First-principles data

[DFT (PBE)] CrP, (001) film, about 9 Å thick, with As for the outermost P (remark: doubtful): magnetic moment = 0.43 μB per atom
[DFT (PBE)] monoclinic GeHfN4Si (#11): mean distance from Hf to its 4 nearest neighbours = 2.045 Å
[hybrid DFT (HSE06)] orthorhombic lanthanum dititanate (#36), Fe_{Ti} (site 2 of 2), 1-in-8 replacement (remark: doubtful): computed widest gap near the Fermi level = 2.276 eV; vs measured: undoped La2Ti2O7 (monoclinic perovskite, P21): band gap = 3.8 eV
[DFT (PBE)] alpha-vanadia (#59), (010) surface, t_film = 5.8 Å: electron affinity = 5.00 eV; vs measured: V2O5 (Pmmn): electron affinity = 6.46 eV
[DFT (PBEsol)] rhombohedral ordered Sc0.4In0.4Ga0.2N (#160), S_{N} (next to 3 In and 3 Sc), 1-in-20 replacement: lattice constant a = 3.209 Å, lattice constant c = 39.23 Å, mean distance from the doped site to its 6 nearest neighbours = 2.440 Å, change in volume per atom = 2.728 %
[DFT (LDA)] rhombohedral CdInO4Sc (#160), (11-20) surface, t_film = 7.0 Å: computed smallest direct gap = 1.376 eV
[DFT (r2SCAN)] trigonal NbS3SeW (#156), As_{S} (site 3 of 3), x_As = 16.7% (remark: doubtful): density of states within about 0.4 eV of the Fermi level = 0.561 states/eV per atom
[PET-MAD-S 1.6+D3(BJ) (machine-learned potential)] monoclinic BiSbSeTe2 (#12), sheet, 1L: cleavage energy = 0.34 J/m²
[vdW-DF] orthorhombic As2Fe2LiZn (#51) (remark: doubtful: it includes the strain energy of another functional's geometry): formation energy = -0.09 eV per atom
[BLYP+D3] trigonal Cs3I9Pb2Sn (#164): volume = 50.3 Å³ per atom
[DFT (PBE)] monoclinic CoNa2O4Ru (#12), (010) surface, t_film = 6.1 Å: electron affinity = 3.38 eV
[PBE+D3] tetragonal tin(II) oxide, sheet, 3-layer-thick film: electron affinity = 3.56 eV; vs measured: SnO (P4/nmm): electron affinity = 3.8 eV (printed film about 4 nm thick, UPS)
[DFT (PBEsol)] tetragonal CuLaO4Y (#107), Y_{i}^0, 35-site supercell: density of states within about 0.4 eV of the Fermi level = 0.066 states/eV per atom
[DFT (PBEsol)] monoclinic ordered Mg0.6Zn0.4O (#12), (100) surface, t_film = 13.0 Å: ionization energy = 4.18 eV
[DFT (PBEsol)] tetragonal ordered AlP0.5Sb0.5 (#115), V_{P}^0, 32-site supercell (remark: doubtful): net spin moment of the cell = 0.191 μB, largest spin moment on one atom = 0.007 μB
[DFT (PBEsol)] cubic Li3Pb (#225): lattice constant a = 6.605 Å; vs measured: a = 6.687 Å (295 K, X-ray diffraction)
[DFT (PBEsol)] GdOF (R-3m), neutral Gd interstitial, 24-atom cell: largest shift of a host atom = 0.160 Å
[DFT (PBEsol)] orthorhombic AsNRu (#31), (100) surface, t_film = 7.1 Å: work function = 4.47 eV
[r2SCAN+D3(BJ)] orthorhombic MoNbS8W2 (#25): density of states within about 0.4 eV of the Fermi level = 0.211 states/eV per atom
[DFT (PBEsol)] aluminium oxide, (0001) film, ≈13 Å thick, Al → Sc substitution at the outermost Al sites: mean distance to the nearest neighbour = 1.851 Å, height between the outermost atoms = 12.18 Å, distance from a replaced site to the nearest atom of the rest of the film = 1.882 Å
[MACE-MPA-0 (machine-learned potential)] monoclinic AgLi2Na5O4 (#12): elastic Debye temperature = 316.9 K
[DFT (PBEsol)] ordered MnPSe2.5S0.5, sheet (remark: not the ground state): computed band gap = 0.00 eV
[DFT (PBEsol)] triclinic ordered Sn0.25Ge0.5Si0.25O2 (#2): computed band gap = 1.78 eV
[DFT (PBEsol)] monoclinic KO2Sb (#15), (001) surface, t_film = 6.9 Å: ionization energy = 4.48 eV